Computed values

| formula | space group | case | theory | remark | result | experiment |
|---|---|---|---|---|---|---|
| orthorhombic EuGeN2 | Cmce, No. 64 | - | PBE+U | - | magnetization M 1.75 μB/atom | - |
| trigonal InGaAlSb3 | P3m1, No. 156 | - | GGA-PBEsol | - | volume 30.8 Å³ per atom | - |
| monoclinic Mg3CdZn4Te8 | Pm, No. 6 | - | GGA-PBE | - | theoretical density 4.728 g/cm^3; average nearest-neighbor distance 2.722 Å; lattice parameter along the a axis 7.779 Å; unit-cell edge length b 4.484 Å; lattice parameter c 14.78 Å; angle between the a and c axes of the conventional cell 90.09 ° | - |
| rhombohedral CdZnSeTe | R3m, No. 160 | - | DFT-LDA | - | min. optical phonon freq. at Γ (imag. as negative) 34.43 cm⁻¹ | - |
| orthorhombic GeHf3O8 | Cmmm, No. 65 | - | GGA-PBEsol | - | ΔE_f -3.12 eV atom⁻¹ | - |
| cubic CoPtAl2 | Fm-3m, No. 225 | - | MACE-MPA-0 (machine-learned potential) | - | v_L (polycrystal) 4.976 km/s; S-wave velocity of the polycrystalline material 2.082 km/s; Debye temperature from elastic wave velocities 297.4 K | - |
| NiBr2 | R-3m | - | PBE+D3(BJ) | without LO-TO splitting | highest phonon wavenumber at q = 0 (without LO–TO splitting) 204 cm⁻¹ | - |
| Pd2GeSi | Pmc21 | +1.5% biaxial strain in the (001) plane | GGA-PBEsol | - | density of states N(E) averaged over approximately E_F ± 0.2 eV 0.261 states/eV per atom; E_strain 5.072 meV/atom; average in-plane stress (σ_xx + σ_yy)/2 (tensile > 0) 3.521 GPa | - |
| monoclinic Pt3PdGeSi3 | Pm, No. 6 | - | revPBE | - | density of states N(E) averaged over approximately E_F ± 0.2 eV 0.263 states/eV per atom | - |
| monoclinic MnGaSe2I | P2/m, No. 10 | - | GGA-PBE | doubtful: it includes the strain energy of another functional's geometry | ΔE_f -0.34 eV atom⁻¹ | - |
| Mn2CoBGe | I4/mcm | - | GGA-PBE | - | magnetization M 0.45 μB/atom | - |
| trigonal B2NP | P3m1, No. 156 | +0.5% [1-100] uniaxial strain | GFN1-xTB (tight binding) | without LO-TO splitting | highest phonon wavenumber at q = 0 (without LO–TO splitting) 935 cm⁻¹ | - |
| TaWMoN3 | P3m1 | - | GGA-PBEsol | - | volume 10.2 Å³ per atom | - |
| tetragonal GeSi3 | P-4m2, No. 115 | (100)-plane biaxial strain: +2%, cell clamped out of plane | GW (G₀W₀@PBE) | - | theoretical lowest direct band-gap energy E_dir 1.042 eV | - |
| tetragonal Li2MnF6 | P4_2/mnm, No. 136 | - | MACE-MPA-0 (machine-learned potential) | - | volume 10.9 Å³ per atom | Li2MnF6 (P-3m1): volume 10.44 Å³/atom (diffraction) |
| HfZr2SiO8 | Pmm2 | - | GGA-PBEsol | - | theoretical density 6.801 g/cm^3; average nearest-neighbor distance 1.983 Å; lattice parameter along the a axis 3.460 Å; unit-cell edge length b 3.477 Å; lattice parameter c 10.49 Å; mean distance between the silicon site and the 4 closest atoms 1.910 Å | - |